Computed values

Task: estimate the LDA result for AgNaC<sub>2</sub> (P4/mmm, tetragonal).
Answer: computed E<sub>g</sub> 0.50 eV

Task: estimate the HSE06 result for Al<sub>3</sub>NiPt<sub>2</sub>Zr<sub>2</sub>Hf (Amm2, orthorhombic).
Answer: computed E<sub>g</sub> 0.00 eV

Experiment gives bulk IrSn4 (I41/acd) a band gap of 0 eV (a metal, no gap).
Q: What does HSE06 give for the (010) surface of IrSn4 (Ccce) (23.0 Å film)?
A: The computed E<sub>g</sub> is 0.00 eV.

Task: estimate the HSE06 result for the (1 0 0) surface of Al<sub>4</sub>RhIr<sub>3</sub> (I4/mmm, tetragonal) (4.2 Å film).
Answer: computed E<sub>g</sub> 0.00 eV

Task: estimate the PBEsol+D3 result for In<sub>8</sub>Al<sub>2</sub>As<sub>8</sub>BiSb (Pm, monoclinic).
Answer: computed E<sub>g</sub> 0.00 eV

Q: What does WC give for a (11-20)-oriented film of SnAlBaH (about 11 Å thick (on the ordered crystal's own axes), with Cl for the outermost H)?
A: The computed E<sub>g</sub> is 0.45 eV.

Q: What does HSE06 give for a (101) film of Rh5Al (about 11 Å thick ({331} on the underlying cubic axes), with Cu for the outermost Rh)?
A: The computed E<sub>g</sub> is 0.00 eV.

Task: estimate the LDA result for a nanosheet of BiTeSe<sub>4</sub> (P2/m, monoclinic) (4 layers).
Answer: computed E<sub>g</sub> 0.00 eV

Q: What does PBEsol give for the (10-10) surface of Al<sub>6</sub>Sc<sub>2</sub>Y (P6/mmm, hexagonal) (13.4 Å film)?
A: The computed E<sub>g</sub> is 0.00 eV.

Task: estimate the r2SCAN+D4+SOC result for AlIn<sub>8</sub> (I4/mmm, tetragonal).
Answer: computed E<sub>g</sub> 0.00 eV

Experimentally, GeAs2 (Pbam) has a band gap of 1.06 eV.
Q: What does HSE06 give for GeAs2 (C2/m)?
A: The computed E<sub>g</sub> is 0.00 eV.

Q: What does HSE06 give for Pb<sub>2</sub>CaTe<sub>3</sub> (P-3m1, trigonal)?
A: The computed E<sub>g</sub> is 1.62 eV.

Q: What does LDA give for VCrRbCl<sub>6</sub> (P312, trigonal)?
A: The computed E<sub>g</sub> is 0.37 eV.

Q: What does r2SCAN give for the (11-20) surface of IrRhNi2Al4 (R-3m) (6.2 Å film)?
A: The computed E<sub>g</sub> is 0.00 eV.

Task: estimate the sX-LDA result for SnZrTe<sub>10</sub> (Amm2, orthorhombic).
Answer: computed E<sub>g</sub> 0.00 eV

Task: estimate the HSE06 result for a (100)-oriented film of NiPt<sub>2</sub>Co (about 9 Å thick ({110} on the underlying tetragonal axes), with Ru for the outermost Pt).
Answer: computed E<sub>g</sub> 0.00 eV

Measurements on bulk Al2Se3 (defect wurtzite, P63mc) find a band gap of 3.1 eV (300 K).
Task: estimate the GW (G0W0@r2SCAN) result for the (110) surface of Al2Se3 (Imm2) (7.3 Å film).
Answer: computed E<sub>g</sub> 4.52 eV

Task: estimate the HSE06 result for ZnPd<sub>5</sub>Pt<sub>4</sub> (Pmmm, orthorhombic).
Answer: computed E<sub>g</sub> 0.00 eV

Q: What does r2SCAN give for a (001) film of RuIr3Co (about 10 Å thick (on the ordered crystal's own axes), with Ni for the outermost Ir)?
A: The computed E<sub>g</sub> is 0.00 eV.

Q: What does LDA give for the (0 1 0) surface of Al<sub>2</sub>Cu<sub>4</sub>Ni (Cm, monoclinic) (3.6 Å film)?
A: The computed E<sub>g</sub> is 0.00 eV.

Q: What does HSE06 give for a (101)-oriented film of Th<sub>2</sub>Ge (about 12 Å thick)?
A: The computed E<sub>g</sub> is 0.00 eV.

Task: estimate the HSE06 result for Ga<sub>2</sub>InBP<sub>4</sub> (Amm2, orthorhombic).
Answer: computed E<sub>g</sub> 1.12 eV

Q: What does r2SCAN give for CdHg3SeS3 (R3m) (remark: doubtful: the gap is so narrow that the bands may be crossed or inverted)?
A: The computed E<sub>g</sub> is 0.06 eV.

Q: What does HSE06 give for Mo<sub>2</sub>Sc<sub>2</sub>B<sub>3</sub> (P-1, triclinic)?
A: The computed E<sub>g</sub> is 0.00 eV.

Task: estimate the HSE06 result for Y<sub>3</sub>LaS<sub>6</sub> (P2<sub>1</sub>/m, monoclinic).
Answer: computed E<sub>g</sub> 1.89 eV

Q: What does HSE06 give for the (0 1 0) surface of RuW<sub>2</sub>Se<sub>4</sub> (P-1, triclinic) (13.2 Å film)?
A: The computed E<sub>g</sub> is 1.16 eV.

Task: estimate the HSEsol result for Co<sub>8</sub>Ta (I4/mmm, tetragonal).
Answer: computed E<sub>g</sub> 0.00 eV

In the lab, In0.2Al0.8N (alloy, P63mc) shows a band gap of 4.44 eV (film, in the basal plane, 300 K, spectroscopic ellipsometry).
Q: What does r2SCAN give for the (1 0 0) surface of ordered In<sub>0.2</sub>Al<sub>0.8</sub>N (I-4, tetragonal) (7.1 Å film)?
A: The computed E<sub>g</sub> is 0.86 eV.

Task: estimate the HSEsol result for the (0 1 0) surface of ZnCaBa (C2/m, monoclinic) (8.9 Å film).
Answer: computed E<sub>g</sub> 0.00 eV

Task: estimate the PBEsol result for PrKTe<sub>4</sub> (P4/nbm, tetragonal).
Answer: computed E<sub>g</sub> 0.00 eV

Q: What does HSE06 give for the (0 0 1) surface of InHBr (C2/m, monoclinic) (17.9 Å film)?
A: The computed E<sub>g</sub> is 2.79 eV.

Q: What does HISS give for Al3B2As5 (Imm2)?
A: The computed E<sub>g</sub> is 1.69 eV.